DFT results

PBE+rVV10L gives a bromine-for-selenium substitution (next to 3 Ge) in orthorhombic ordered Sn₀.₅Ge₀.₅Se (space group Pmn2₁, #31) (sublattice concentration 1/16) a theoretical widest gap near the Fermi level of 0.506 eV and a theoretical gap between filled and empty levels of 0.000 eV.
SCAN gives the orthorhombic AlIn₂As₂Sb(100) surface (space group Imm2, #44) (6.5 Å thin film) (remark: doubtful: it includes the strain energy of another functional's geometry) a surface energy of 0.61 J/m2.
PET-OMAD-S (machine-learned potential) predicts that orthorhombic PtHfGe₂ (space group Pmn2₁, #31) has an energy of formation of -0.54 eV/atom.
SevenNet-l3i5+D3(BJ) (machine-learned potential) gives Bi2SSeTe (space group R3m) an elastic constant C44 of 23.50 GPa.
MACE-MPA-0 (machine-learned potential) predicts that Sn substituting for Al in InAlP2 (space group P-4m2) (1 in 8) has a substitution energy of 1.37 eV.
PBE gives the bcc In(110) surface (5.4 Å thin film) a work function of 4.01 eV. In experiments on In (I4/mmm), the work function is 4.12 eV.
MACE-MPA-0 (machine-learned potential) predicts that hexagonal InFe₂Sb (space group P-6m2, #187) has a shear modulus (Hill average) of 42.19 GPa, a Young's modulus (Hill average) of 109.1 GPa, an elastic constant C11 of 162.0 GPa, an elastic constant C12 of 85.57 GPa, an elastic constant C13 of 40.32 GPa and an elastic constant C33 of 145.2 GPa.
optB88-vdW gives trigonal Ta₂Mo₂S₇Se (space group P3m1, #156) a density of states within about 0.4 eV of the Fermi level of 0.340 states/eV per atom.
PET-OMat-S (machine-learned potential) predicts that a neutral aluminum vacancy in rhombohedral ordered Sc₀.₇₅Al₀.₂₅N (space group R-3m, #166) (32-atom host supercell, chemical potentials taken from the elemental phases) has a defect formation energy of 7.72 eV.
r²SCAN predicts that a fluorine-for-oxygen substitution (next to 4 Mg and 2 Zn) in tetragonal ordered Mg₀.₅Zn₀.₅O (space group P4/mmm, #123) (sublattice concentration 1/16) has a theoretical widest gap near the Fermi level of 1.986 eV and a theoretical gap between filled and empty levels of 0.000 eV. Measurements on Mg0.5Zn0.5O (alloy, P63mc) find a band gap of 4.5 eV (film).
r²SCAN predicts that orthorhombic Ta₂ZrC₃ (space group Pmmn, #59) (remark: doubtful) has a density of states within about 0.4 eV of the Fermi level of 0.266 states/eV per atom.
LDA gives the B2 FeTi(110) surface (12.4 Å thin film) a work function of 4.53 eV.
PBE gives orthorhombic TaSc₂LuO₇ (space group C222₁, #20) (remark: doubtful) a hole mass (harmonic mean over directions) of 1.757 m_e.
PBEsol gives neutral interstitial nitrogen in orthorhombic IrTiO₄ (space group Cmmm, #65) (supercell of 24 atoms) a largest shift of a host atom of 0.901 Å.
LDA predicts that a thin (110)-oriented layer of ZnSe (thickness t ≈ 8 Å) has an ionization energy of 5.92 eV.
PBE gives the orthorhombic Ta₂O₅(010) surface (space group Pmmn, #59) (6.5 Å thin film) an ionization energy of 5.41 eV.